First-principles data

formula  symmetry  case  theory  result  experimental value
Y3Ga5O12  Ia-3d  -  r2SCANh  high-frequency relative permittivity 3.68  electronic permittivity = 3.72 (garnet)
β′-Ni<sub>2</sub>TiAl  -  -  vdW-DF3-opt2  magnetization M 0.0 μB per atom  -
Ba2NiWO6  Fm-3m  -  MS2  formation energy from the elements -2.5 eV/atom  -
fluorite-type SrCl2  Fm-3m  -  MACE-MPA-0 (a learned potential that was trained on PBE), at its own relaxed structure and not DFT's  formation energy from the elements -2.5 eV/atom  formation enthalpy = -829 kJ/mol, or -2.86 eV/atom (298 K)
erbium aluminum garnet (Er<sub>3</sub>Al<sub>5</sub>O<sub>12</sub>)  -  -  LAK  formation energy from the elements -3.6 eV/atom  -
Ba2ZnWO6  Fm-3m  on the r2SCAN structure  B3LYP  calculated E<sub>g</sub>^dir 4.92 eV  -
TmAu3  Pmmn  -  SCAN  a-axis length 4.950 angstrom; lattice parameter b 5.983 angstrom; unit-cell parameter c 5.044 angstrom  a = 5.068, b = 6.03, c = 4.93 Å (diffraction, on the paper's own axes)
rock-salt SrSe  Fm-3m  -  B3LYP  C<sub>33</sub> 89.4 GPa; C<sub>44</sub> 23.1 GPa; C<sub>66</sub> 23.1 GPa  -
fcc lead  -  -  rev-vdW-DF2  a-axis length 4.995 angstrom  a = 4.95 Å (diffraction)
CsDyCdSe3  Cmcm  -  DFT (r2SCAN)  average volume per atom 32 Å^3/atom  volume = 31.00 Å³/atom (153 K, diffraction)
rock-salt sodium chloride  -  -  RPBE  formation energy from the elements -1.8 eV/atom  formation enthalpy = -411.3 kJ/mol (cubic, 298 K)
AlB2-type zirconium diboride  -  -  revPBE+D3  C<sub>33</sub> 460 GPa; C<sub>44</sub> 281 GPa; C<sub>66</sub> 278 GPa  C33 = 436 GPa (hexagonal), C44 = 247.5 GPa (single crystal, 300 K), C66 = 255.4 GPa (single crystal, 300 K, rectangular parallelepiped resonance)